C4Cd3N8Zn [R-3m]; AM05 (remark: doubtful: it includes the strain energy of another functional's geometry); mixing energy relative to CdCN2 and ZnCN2 in the R-3m structure 12.75 meV per atom
AgLuSSe [R-3m]; PBEsol; calculated Eg 1.3 eV
CNTa2Zr2 [P2/m]; PBEsol; formation energy per atom -0.9 eV/atom
AgSnGaF6 [P3], -1.5% biaxial strain in the (0001) plane; HSE06; calculated minimum direct energy gap 5.245 eV
Br4Cs5H [C2/m]; r2SCAN; formation energy per atom -1.7 eV/atom
AlGa2LaPt [Imm2]; PBEsol; N(E) within ~0.2 eV of EF 0.480 states/eV per atom; Voigt–Reuss–Hill shear modulus 44.26 GPa; Hill Young's modulus EH 115.7 GPa; Drude plasma energy ħω_p averaged over directions 4.387 eV; directionally averaged resistivity–mean free path product 14.81 10⁻¹⁶ Ω m²; isotropic Poisson ratio (VRH) 0.307
GeS3Se3Sn2 [P3m1]; r2SCAN+D3(BJ)-ATM; electron band mass 0.44 m₀
Bi2O6PdSr [R3]; PBEsol+DMFT; maximum long-time d-shell magnetic moment in the paramagnetic phase 0.000 Bohr magnetons; maximum short-time (τ = 0) d-shell moment 1.107 Bohr magnetons
pseudowollastonite-type O3SiSr, +1.2% biaxial strain in the (001) plane; r2SCAN; volume per atom 15 Å³/atom; vs lab value: unstrained O3SiSr (C2/c): volume 14.92 Å³/atom (293 K, diffraction)
Mo4NbV [Cmmm]; BEEF-vdW; N(E) within ~0.2 eV of EF 0.531 states/eV per atom
GaOSc2Y [P4/mmm]; r2SCAN; volume per atom 18 Å³/atom
AuPS2 [Pm]; HSE06+D3; lowest zone-centre optic mode frequency (negative when imaginary) 104.7 cm⁻¹